compound	symmetry	system	method	mean atomic volume [Å³ per atom]	observed
Mo4HfSc	No. 216	external pressure of 5 GPa	HISS	17.3	-
GaBP2	No. 115	under uniaxial strain of -1.6% in the [100] direction	PET-OMat-S (machine-learned potential)	15.8	-
ordered Zn2Sn0.5Si0.5O4	No. 82	-	r²SCAN	12.3	-
AuIn2AsTe2	I-4m2	-	PBEsol+D3	31.0	-
AgPtMo5Nb	No. 25	-	r2SCAN+SOC	15.9	-
WMo2	P-1	-	MACE-MPA-0 (machine-learned potential)	15.8	-
β-gallium sesquioxide	No. 12	-	GGA-PBEsol	10.6	volume = 10.44 Å³/atom (273 K, diffraction)
ZnZrSc4	No. 123	-	HSE	22.9	-
Pd3TeSe	R3	-	optB88-vdW	20.5	-
wurtzite cadmium monosulfide	-	under uniaxial strain of +1% in the [11-20] direction	Stillinger-Weber (force field)	25.0	unstrained CdS (P63mc): volume = 25.12 Å³/atom (diffraction)
ordered Ba0.5Sr0.5O2	No. 65	(100)-plane biaxial strain: +1%	MACE-MPA-0 (machine-learned potential)	16.5	-
SnIn2TeO8	No. 65	-	HSE	12.3	-
ordered KNa0.5Li0.5Te0.75Se0.25	No. 42	-	optB88-vdW	30.9	-
BiSeCl (bismuth selenide chloride)	No. 186	-	vdW-DF-cx	29.5	-
ordered CdSe0.5Te0.5	No. 115	under uniaxial strain of -1.5% in the [001] direction	HSE	32.0	-
Al3PAsSb	Cm	-	SOGGA	23.9	-